Compound & Space group & Functional & Remark & Result & measured \\
\hline
Ca2ZnSn & Amm2 & DFT (LDA) & doubtful: it relaxed to a cell whose proportions differ from the given one's by over 8% & shear modulus (Hill average) 24.22 GPa; Young's modulus (Hill average) 60.60 GPa; Poisson's ratio (Hill average) 0.251; longitudinal speed of sound in a polycrystal 4.132 km/s; transverse speed of sound in a polycrystal 2.382 km/s; elastic Debye temperature 266.8 K & - \\
NaLiMg$_{2}$V$_{2}$O$_{8}$ & Amm2, #38 & CHGNet 0.3.0 (machine-learned potential) & - & shear modulus (Hill average) 24.78 GPa; Young's modulus (Hill average) 66.71 GPa; highest zone-centre vibration of the computed cell 852.1 cm⁻¹; energy of mixing from LiMgVO4 and NaMgVO4 in the Cmcm structure 10.90 meV/atom; Poisson's ratio (Hill average) 0.346; longitudinal speed of sound in a polycrystal 5.857 km/s & - \\
rubidium potassium gold oxide (Rb$_{2}$KAuO) & P4/mmm, #123 & DFT-PBEsol & - & shear modulus (Hill average) 11.10 GPa; Young's modulus (Hill average) 28.04 GPa; highest zone-centre vibration of the computed cell 241.5 cm⁻¹; Poisson's ratio (Hill average) 0.264; longitudinal speed of sound in a polycrystal 2.763 km/s; transverse speed of sound in a polycrystal 1.565 km/s & - \\
Cd$_{12}$S$_{9}$Te$_{2}$Se & P31m, #157 & Stillinger-Weber (force field) & - & shear modulus (Hill average) 35.08 GPa; Young's modulus (Hill average) 87.41 GPa; highest zone-centre vibration of the computed cell 370.3 cm⁻¹; energy of mixing from Cd4S3Se and Cd4S3Te in the P3m1 structure 0.313 meV/atom; Poisson's ratio (Hill average) 0.246; longitudinal speed of sound in a polycrystal 4.492 km/s & - \\
gold gallium telluride (AuGaTe$_{2}$) & R3m, #160 & MACE-MPA-0 (machine-learned potential) & - & shear modulus (Hill average) 10.12 GPa; Young's modulus (Hill average) 27.77 GPa; elastic constant C11 51.53 GPa; elastic constant C12 31.33 GPa; elastic constant C13 24.55 GPa; elastic constant C33 62.64 GPa & - \\
Se & C2, #5 & rVV10 & - & shear modulus (Hill average) 14.84 GPa; Young's modulus (Hill average) 37.49 GPa; Poisson's ratio (Hill average) 0.263 & Se (amorphous): Young's modulus 9.62 GPa, Poisson's ratio 0.315 (ultrasonic sound velocity); Se (gray, P3121): shear modulus 6.46 GPa \\
InGaTeSe & P2/m, #10 & SevenNet-l3i5 (machine-learned potential) & - & shear modulus (Hill average) 16.98 GPa; Young's modulus (Hill average) 43.54 GPa; highest zone-centre vibration of the computed cell 137.5 cm⁻¹; Poisson's ratio (Hill average) 0.282; longitudinal speed of sound in a polycrystal 3.053 km/s; transverse speed of sound in a polycrystal 1.682 km/s & - \\
rock-salt PbTe & Fm-3m & DFT-PBEsol & - & shear modulus (Hill average) 26.52 GPa; Young's modulus (Hill average) 66.51 GPa; elastic constant C11 127.3 GPa; elastic constant C12 3.88 GPa; elastic constant C44 13.83 GPa; Poisson's ratio (Hill average) 0.254 & shear modulus 21.1 GPa (300 K, from measured sound speeds, ultrasonic pulse-echo), Young's modulus 58 GPa, C11 105.3 GPa (rock salt, 300 K), C12 8 GPa (cubic), C44 13.43 GPa (altaite, 298 K), Poisson's ratio 0.26 \\
intermetallic Ni$_{3}$PtPd$_{2}$Au$_{2}$ & Fmm2, #42 & EAM (force field) & - & shear modulus (Hill average) 43.41 GPa; Young's modulus (Hill average) 119.8 GPa; highest zone-centre vibration of the computed cell 228.1 cm⁻¹; energy of mixing from Pt2PdAu and Ni2PdAu in the Pmm2 structure -6.895 meV/atom & - \\
intermetallic WCoMo$_{2}$ & C2/m, #12 & EAM (force field) & - & shear modulus (Hill average) 98.73 GPa; Young's modulus (Hill average) 257.1 GPa; highest zone-centre vibration of the computed cell 271.8 cm⁻¹ & - \\
tin magnesium oxide (Sn$_{3}$MgO$_{4}$) & P-1, #2 & MACE-MPA-0 (machine-learned potential) & - & shear modulus (Hill average) 13.30 GPa; Young's modulus (Hill average) 35.00 GPa; highest zone-centre vibration of the computed cell 507.7 cm⁻¹; Poisson's ratio (Hill average) 0.316; longitudinal speed of sound in a polycrystal 3.173 km/s; transverse speed of sound in a polycrystal 1.645 km/s & - \\
beryllium yttrium arsenide (Be$_{3}$Y$_{2}$As$_{4}$) & P-6m2, #187 & DFT-PBEsol & - & shear modulus (Hill average) 32.32 GPa; Young's modulus (Hill average) 83.70 GPa; elastic constant C11 137.0 GPa; elastic constant C12 63.46 GPa; elastic constant C13 29.71 GPa; elastic constant C33 106.1 GPa & - \\
aluminum gallium antimonide (AlGaSb$_{2}$) & P-4m2, #115 & PET-OMat-S (machine-learned potential) & - & shear modulus (Hill average) 29.60 GPa; Young's modulus (Hill average) 73.68 GPa; energy of mixing from GaSb and AlSb in the F-43m structure 1.872 meV/atom; Poisson's ratio (Hill average) 0.245; longitudinal speed of sound in a polycrystal 4.323 km/s; transverse speed of sound in a polycrystal 2.513 km/s & - \\
Ta$_{2}$NbGe$_{4}$Si$_{2}$ & C222, #21 & PET-OMat-S (machine-learned potential) & - & shear modulus (Hill average) 104.5 GPa; Young's modulus (Hill average) 257.4 GPa & - \\
Cd4ZnSe3S2 & Cm & Stillinger-Weber (force field) & - & shear modulus (Hill average) 34.93 GPa; Young's modulus (Hill average) 87.96 GPa; highest zone-centre vibration of the computed cell 416.8 cm⁻¹; energy of mixing from Cd4ZnS5 and Cd4ZnSe5 in the Cm structure 5.567 meV/atom; Poisson's ratio (Hill average) 0.259; longitudinal speed of sound in a polycrystal 4.491 km/s & - \\
brucite (H$_{2}$MgO$_{2}$) & - & MACE-MPA-0+D3(BJ) (machine-learned potential) & - & shear modulus (Hill average) 47.57 GPa; Young's modulus (Hill average) 115.2 GPa; elastic constant C11 178.4 GPa; elastic constant C12 54.30 GPa; elastic constant C13 18.35 GPa; elastic constant C33 96.66 GPa & shear modulus 35.8 GPa (Brillouin elastic constants), C11 156.7 GPa (brucite, trigonal, single crystal, 300 K, Brillouin scattering), C12 44.4 GPa (brucite (CdI2-type, trigonal), single crystal, 300 K, Brillouin spectroscopy), C13 12 GPa (brucite, trigonal, single crystal, 300 K, Brillouin scattering), C33 46.3 GPa (brucite, trigonal, single crystal, 300 K, Brillouin scattering) \\